Calculated properties

hexagonal Al1 N2 Ta4 Zn1 (space group #187) (lattice parameters set to V<sub>4</sub>ZnAlN<sub>2</sub> values) was studied in HSEsol, where its density of states within about 0.2 eV of the Fermi level equals 0.261 states/eV per atom.
Within DFT-HSE06, rhombohedral Al1 Au1 F6 (space group #148) (lattice parameters set to CuAlF<sub>6</sub> values) (remark: doubtful: a missing or small moment may come from starting with too little spin, or none) is found to have a density of states within about 0.2 eV of the Fermi level of 1.098 states/eV per atom.
Within DFT-HSE06, cubic Cr4 Hf1 Nb1 (space group #216) ((110) biaxial strain, ε = -1.5%) is found to have a density of states within about 0.2 eV of the Fermi level of 0.394 states/eV per atom, an energy relative to the unstrained cell of 6.763 meV/atom and a mean in-plane stress, positive in tension of -5.326 GPa.
Within DFT-PBEsol, A15 V3Au (space group Pm-3n) is found to have a density of states within about 0.2 eV of the Fermi level of 1.758 states/eV per atom.
Within optB88-vdW, tetragonal Nb2 Sc1 Si2 (space group #127) is found to have a density of states within about 0.2 eV of the Fermi level of 0.508 states/eV per atom.
Within DFT-r2SCAN, tetragonal Mg1 P1 Pt5 (space group #123) is found to have a density of states within about 0.2 eV of the Fermi level of 0.380 states/eV per atom.
Within DFT-PBEsol, tetragonal Fe1 Pt2 Sb1 (space group #139) is found to have a density of states within about 0.2 eV of the Fermi level of 0.823 states/eV per atom, a mean Fermi velocity of 2.824 10⁵ m/s, a spin polarisation near the Fermi level of -53.96 %, a shear modulus (Hill average) of 49.69 GPa, a Young's modulus (Hill average) of 136.5 GPa and an elastic constant C11 of 229.3 GPa.
rhombohedral hafnium indium carbide (space group #160) was studied in vdW-DF-cx, where its density of states within about 0.2 eV of the Fermi level equals 0.248 states/eV per atom, its mean Fermi velocity equals 6.167 10⁵ m/s and its energy relative to the P63/mmc structure equals 26.28 meV/atom.
Within WC, Zr2AuZn (space group P4mm) is found to have a density of states within about 0.2 eV of the Fermi level of 0.405 states/eV per atom and a mean Fermi velocity of 4.901 10⁵ m/s.
tetragonal Au2 Cu2 In1 Sn1 (space group #107) was studied in HISS, where its density of states within about 0.2 eV of the Fermi level equals 0.226 states/eV per atom.
Within HSE12s, body-centered cubic molybdenum (uniaxially strained by +1.5% along [001]) is found to have a density of states within about 0.2 eV of the Fermi level of 0.452 states/eV per atom and a mean Fermi velocity of 9.402 10⁵ m/s.
Within BLYP, tetragonal Ag1 Zr4 (space group #139) is found to have a density of states within about 0.2 eV of the Fermi level of 1.020 states/eV per atom.
Experimentally, CoPt (P4/mmm) has an ordered moment of 1.7 μB (for Co, on a powder). Within LDA+SOC, L10 CoPt is found to have a density of states within about 0.2 eV of the Fermi level of 1.252 states/eV per atom, a largest spin moment on one atom of 1.729 μB and a largest orbital moment on one atom, in size of 0.088 μB.
Within DFT (LDA), orthorhombic Ga1 Nb1 (space group #63) is found to have a density of states within about 0.2 eV of the Fermi level of 0.264 states/eV per atom and a mean Fermi velocity of 4.565 10⁵ m/s.
tetragonal Rh1 V1 (space group #123) was studied in HISS+SOC, where its density of states within about 0.2 eV of the Fermi level equals 0.739 states/eV per atom and its mean Fermi velocity equals 6.074 10⁵ m/s.
Within DFT-PBEsol, hexagonal N1 Nb3 (space group #187) is found to have a density of states within about 0.2 eV of the Fermi level of 0.715 states/eV per atom and a mean Fermi velocity of 4.029 10⁵ m/s.
trigonal S2 Sn1 Te2 Zr1 (space group #156) was studied in DFT (LDA), where its density of states within about 0.2 eV of the Fermi level equals 0.226 states/eV per atom.
Within WC, orthorhombic Co1 Ni1 Ru1 W1 (space group #47) ((001) biaxial strain, ε = +1%) is found to have a density of states within about 0.2 eV of the Fermi level of 0.725 states/eV per atom, a mean Fermi velocity of 2.742 10⁵ m/s, a spin polarisation near the Fermi level of -31.00 % and a largest spin moment on one atom of 0.584 μB.
cubic Cd1 Cu4 Sc1 (space group #216) ((110) biaxial strain, ε = +1.2%) was studied in DFT-r2SCAN, where its density of states within about 0.2 eV of the Fermi level equals 0.470 states/eV per atom, its energy relative to the unstrained cell equals 2.971 meV/atom and its mean in-plane stress, positive in tension equals 2.704 GPa.
Within DFT-PBEsol, trigonal Co2 Ge2 Sc1 Zn1 (space group #164) is found to have a density of states within about 0.2 eV of the Fermi level of 0.596 states/eV per atom, a shear modulus (Hill average) of 60.26 GPa, a Young's modulus (Hill average) of 157.1 GPa, an elastic constant C11 of 273.4 GPa, an elastic constant C12 of 111.8 GPa and an elastic constant C13 of 74.50 GPa.
monoclinic Cd1 Cu2 Pb1 S1 Te3 (space group #8) was studied in BEEF-vdW, where its density of states within about 0.2 eV of the Fermi level equals 0.353 states/eV per atom.
RhPtGe (space group F-43m) was studied in DFT-PBEsol, where its density of states within about 0.2 eV of the Fermi level equals 0.355 states/eV per atom, its mean Fermi velocity equals 8.204 10⁵ m/s, its shear modulus (Hill average) equals 68.63 GPa, its Young's modulus (Hill average) equals 185.7 GPa, its elastic constant C11 equals 344.8 GPa and its elastic constant C12 equals 143.4 GPa.
Within r2SCAN+SOC, tetragonal Ge1 Hf2 (space group #140) (uniaxially strained by -0.5% along [110]) is found to have a density of states within about 0.2 eV of the Fermi level of 0.331 states/eV per atom, an energy relative to the unstrained cell of 0.336 meV/atom and a uniaxial stress, positive in tension of -1.139 GPa.
Within DFT-PBEsol, Cu3Au-type PtNi<sub>3</sub> ((110) biaxial strain, ε = +2%) is found to have a density of states within about 0.2 eV of the Fermi level of 1.634 states/eV per atom, a mean Fermi velocity of 2.501 10⁵ m/s, a spin polarisation near the Fermi level of -65.30 %, a largest spin moment on one atom of 0.734 μB, an energy relative to the unstrained cell of 12.53 meV/atom and a mean in-plane stress, positive in tension of 8.404 GPa.